compound & symmetry & system & functional & remark & result & lab value \\
\hline
full-Heusler MnPd₂Sn & - & - & DFT (PBEsol) & - & DOS near EF (about ±0.2 eV) 0.463 states/eV per atom; mean carrier speed at the Fermi energy 6.384 10⁵ m/s; spin polarization near EF -18.63 %; largest on-site spin moment 3.945 Bohr magnetons & ordered moment 4.23 μB (for Mn, magnetic and neutron diffraction study) \\
thallium bismuth sulfide & #166 & - & DFT (PBEsol) & without LO-TO splitting & maximum zone-center phonon frequency (no LO-TO splitting) 236 1/cm & - \\
AlNiF₆ & #148 & lattice parameters set to CrNiF₆ values & PET-OMat-S (machine-learned potential) & - & lowest zone-center optical phonon frequency (negative if imaginary) 104.5 1/cm & - \\
KLaTl₂I₆ & #146 & - & SCAN & doubtful: it includes the strain energy of another functional's geometry & heat of formation -1.44 eV per atom & - \\
TaNbSi3C5 & P3m1 & at 1.5 GPa & HISS+SOC & - & calculated Eg 0.00 eV & - \\
SrPbCdO₂ICl & #8 & - & DFT (PBEsol) & - & lowest zone-center optical phonon frequency (negative if imaginary) 51.38 1/cm & - \\
Au₂AgPdIn₂ & #115 & - & HSE06 hybrid DFT & - & calculated Eg 0.00 eV & - \\
Hg₂ZnSeTe₂ & #44 & under 1.5 GPa pressure & PBEsol0 & - & calculated Eg (direct) 0.929 eV & - \\
germanium monoxide & #198 & - & DFT (PBEsol) & - & a-axis lattice constant 4.833 Å; ρ_calc 5.216 g/cc; mean nearest-neighbour distance 1.972 Å & - \\
magnesium silicide & #225 & +1.2% [001] uniaxial strain & HSE06 hybrid DFT & - & calculated Eg (direct) 2.455 eV; strain energy per atom 1.118 meV atom⁻¹; tension-positive uniaxial stress 1.404 GPa & unstrained Mg2Si (Fm-3m): smallest direct gap 2.17 eV \\
WCrSi₂C₄ & #156 & - & vdW-DF-cx & doubtful: it includes the strain energy of another functional's geometry & heat of formation 0.21 eV per atom & - \\
ordered Cd₀.₂₅Zn₀.₇₅S & #38 & - & HSE06 hybrid DFT & - & calculated Eg (direct) 2.990 eV & Cd0.25Zn0.75S (alloy, P63mc): band gap 3.2 eV (film, optical absorption) \\